r2SCAN meta-GGA predicts that FePO4 (Cmcm) has a theoretical band gap of 0.6 eV.

r2SCAN meta-GGA gives dipalladium silicide (P-62m) (-3% biaxial strain in the (0001) plane) a theoretical band gap of 0.0 eV. As measured, unstrained Pd2Si (P-62m) has a band gap of 0 eV (a metal, no gap).

PBE+D3 gives beta-InSe (P63/mmc) (-4.5% biaxial strain in the (0001) plane, other dimensions held) a theoretical band gap of 0.9 eV. In the lab, unstrained InSe (P63/mmc) shows a band gap of 1.27 eV (300 K, optical absorption).

optB88-vdW predicts that Ga3P2As (P3m1) (+1.8% shear strain between [1-100] and [0001]) has a theoretical band gap of 1.2 eV.

rev-vdW-DF2 gives 1T-TaSe2 (P-3m1) (-2% biaxial strain in the (0001) plane) a theoretical band gap of 0.0 eV. Measurements on unstrained TaSe2 (2H, P63/mmc) find a band gap of 0 eV (a metal, no gap).

DFT-LDA gives the Mn-Ru-Pt-Co compound MnRuPtCo (P4mm) (remark: not the ground state) a theoretical band gap of 0.0 eV.

LAK gives Ta5Al2C3 (tantalum aluminum carbide) (R-3m) (on the lattice of Hf5Al2C3) a theoretical band gap of 0.0 eV.

DFT (PBE) predicts that Sb2B3As5 (Fmm2) (at 0.5 GPa) has a theoretical band gap of 0.0 eV.